First-principles data

According to r²SCAN-L, triclinic Mg₃ZnPb₂S₄Se₂ (space group P1, #1) has a calculated smallest direct gap of 2.248 eV.

At the r2SCAN level, tetragonal Rb₂ZnCdAs₂ (space group P4̄m2, #115) shows a calculated smallest direct gap of 0.386 eV.

At the evGW@r²SCAN level, trigonal AsAl₄B₃N₈ (space group P3m1, #156) shows a calculated smallest direct gap of 2.988 eV.

According to r²SCAN0, triclinic C₁₃H₁₆Ru (space group P1̄, #2) (at 8 GPa) has a calculated smallest direct gap of 5.199 eV.

According to HSE12, BaSrTi2O6 (space group Pmm2) has a calculated smallest direct gap of 4.356 eV. Measurements on BaSrTi2O6 (alloy, Pm-3m) find a smallest direct gap of 3.96 eV (film, optical transmittance).

At the PBEsol+D3 level, B2 strontium monoxide (at 10 GPa) shows a calculated smallest direct gap of 2.548 eV. In the lab, SrO (NaCl type, Fm-3m) at ambient pressure shows a smallest direct gap of 5.79 eV (single crystal, 2 K, direct gap at X point).

At the HSE06+D3 level, rhombohedral Bi₂Sb₂STe₅ (space group R3m, #160) (+2% uniaxial strain along [11-20], other dimensions held) shows a calculated smallest direct gap of 0.747 eV, a strain-induced change in total energy of 2.534 meV/atom and an applied uniaxial stress (σ > 0 for tension) of 1.403 GPa.

According to RS-DDH, monoclinic TiZrO₄ (space group C2/m, #12) has a calculated smallest direct gap of 5.259 eV and a median photon energy hν for optical transitions of 9.135 eV. Experimentally, TiZrO4 (alloy, Pbcn) has a band gap of 3.65 eV (diffuse reflectance at room temperature).

At the WC level, HfSiO4 (space group Cmmm) shows a calculated smallest direct gap of 1.747 eV.

At the CAM-B3LYP level, Ba6SSe3Te2 (space group C2/m) shows a calculated smallest direct gap of 5.603 eV.

According to QSGW, monoclinic Al₂SeSCl₂ (space group Pm, #6) (+2.4% uniaxial strain along [010]) has a calculated smallest direct gap of 6.169 eV and a median photon energy hν for optical transitions of 10.40 eV.

According to SCAN, monoclinic SnGeSe₂ (space group Pm, #6) (-1.5% uniaxial strain along [010]) has a calculated smallest direct gap of 0.986 eV.

At the GW (G₀W₀@HSE06) level, orthorhombic BiNS₂Cl₆ (space group Immm, #71) shows a calculated smallest direct gap of 3.042 eV.

According to LDA, monoclinic C₄H₁₀N₂O₄ (space group P2₁/c, #14) has a calculated smallest direct gap of 2.955 eV.

At the DD-r²SCANH level, cubic Sc₂Ti₂O₇ (space group Fd3̄m, #227) (at 8 GPa) shows a calculated smallest direct gap of 4.220 eV.

At the HSE06 level, orthorhombic Ba₂MgBi₂ (space group Cmc2₁, #36) (-0.8% uniaxial strain along [010]) shows a calculated smallest direct gap of 0.935 eV.

At the PBEsol level, triclinic SrSbVO₅ (space group P1̄, #2) (-3% biaxial strain in the (100) plane) shows a calculated smallest direct gap of 2.100 eV.

At the evGW@r²SCAN level, tetragonal Rb₃NbO₈ (space group I4̄2m, #121) shows a calculated smallest direct gap of 7.206 eV.

According to LDA, ScInBr6 (space group Fm-3m) has a calculated smallest direct gap of 0.547 eV.

At the B3PW91 level, PbBPO5 (space group P3121) (+1.2% biaxial strain in the (10-10) plane) shows a calculated smallest direct gap of 6.382 eV and a median photon energy hν for optical transitions of 12.02 eV.

According to GLLB-SC, rhombohedral ZrTiSnS₆ (space group R3, #146) (-1% biaxial strain in the (0001) plane) has a calculated smallest direct gap of 1.793 eV.

According to TASK, orthorhombic Ga₄BPAs₄ (space group Imm2, #44) has a calculated smallest direct gap of 0.747 eV.

At the r²SCANh level, LaYO2Te (space group I4mm) shows a calculated smallest direct gap of 3.283 eV.

At the GW (G₀W₀@PBE) level, monoclinic Sc₂In₂P₃F₃ (space group C2, #5) (-3% uniaxial strain along [010]) shows a calculated smallest direct gap of 1.307 eV.

According to DD-RSH-CAM, triclinic C₁₆H₂₂Br₆F₂N₂Sn (space group P1̄, #2) has a calculated smallest direct gap of 4.108 eV. As measured, it has an optical gap of 2.58 eV.

At the LDA level, tetragonal RbKCdO₂ (space group I4mm, #107) (+3% biaxial strain in the (001) plane) shows a calculated smallest direct gap of 1.623 eV.

According to GW (G₀W₀@PBE), trigonal AlGaN₂ (space group P3m1, #156) has a calculated smallest direct gap of 4.307 eV.

According to PBEsol+D3(BJ), tetragonal CsNa₂SbSe₄ (space group I4̄2m, #121) (+1.6% uniaxial strain along [100]) has a calculated smallest direct gap of 1.761 eV.

At the HISS level, CaH2Te2 (space group P-3m1) shows a calculated smallest direct gap of 3.534 eV.

According to r²SCANh, hexagonal AlB₃N₃P (space group P6̄m2, #187) has a calculated smallest direct gap of 1.135 eV and a median photon energy hν for optical transitions of 6.588 eV.

At the HSE06 level, tetragonal diruthenium trisilicide shows a calculated smallest direct gap of 0.893 eV. Experimentally, it has a band gap of 0.44 eV (tetragonal (high-temperature), high-temperature phase, from resistivity, resistivity vs temperature).

At the SCAN level, trigonal Bi₂CN₂O₂ (space group P3̄m1, #164) shows a calculated smallest direct gap of 2.541 eV.